crystal	symmetry	system	experiment	method	remark	result
MoReS2Te2	Imm2	-	-	r²SCAN	-	near-Fermi-level density of states (DOS, window half-width ≈ 0.4 eV) 0.385 states/eV per atom
α-quartz SiO2	-	-	volume = 12.56 Å³/atom (diffraction)	GGA-PBE	-	average volume per atom 13.4 Å3/atom
Hf3ZrS4Se4	Pm	sheet, 1 layer	-	GGA-PBE	-	directional harmonic mean hole mass ⟨1/m_h*⟩⁻¹ 0.205 m0
orthorhombic Ru2GeSi	Pmn21, No. 31	-	-	PET-OMAD-S (machine-learned potential)	-	E_form -0.46 eV per atom
orthorhombic Si3GeSn2(100)	Imm2, No. 44	8.2 Å film, hydrogen-capped	-	r²SCAN	-	surface energy γ relative to the bulk crystal and gas-phase H2 0.156 J m-2
orthorhombic Ga3PBi2(100)	Imm2, No. 44	8.5 Å film	-	GGA-PBEsol	-	conduction band minimum below the vacuum level 3.87 eV
orthorhombic PbSO3	Pnma, No. 62	-	PbSO3 (P21/m): volume = 14.77 Å³/atom (diffraction)	GGA-PBEsol	-	average volume per atom 14.6 Å3/atom
NbWCN	P3m1	Ta substituting for Nb, 25% Ta	-	GGA-PBEsol	-	near-Fermi-level density of states (DOS, window half-width ≈ 0.4 eV) 0.264 states/eV per atom
orthorhombic Fe3CoPdNi	Amm2, No. 38	-	-	EAM (force field)	-	lowest optical phonon frequency at Γ (imaginary shown as negative) 138.8 cm-1
cubic Al3GaN4	Pm-3m, No. 221	Se_N (next to 6 Al), 1 in 16	-	DFT-LDA	doubtful	net spin magnetization integrated over the cell 0.333 μ_B; maximum local spin moment 0.028 μ_B
trigonal LiInTe2	P3m1, No. 156	-	-	r²SCAN	-	directional harmonic mean hole mass ⟨1/m_h*⟩⁻¹ 0.453 m0
orthorhombic MnCoB4	Pmm2, No. 25	-	-	MACE-MPA-0 (machine-learned potential)	doubtful: it relaxed to a cell whose proportions differ from the given one's by over 8%	G_H 151.1 GPa; VRH Young's modulus 370.7 GPa; ν (Hill average) 0.227; longitudinal sound velocity v_l (polycrystalline) 8.626 km/s; transverse wave speed c_T in a polycrystalline solid 5.128 km/s; Θ_D (elastic) 861.0 K